Computed values

[r2SCAN+U] Cr2O3 [P6322]: volume per atom = 9.7 Å³/atom [expt.: Cr2O3 (R-3c): volume 9.64 Å³/atom (diffraction)]
[r2SCAN] CoThSi [No. 109]: volume per atom = 19.3 Å³/atom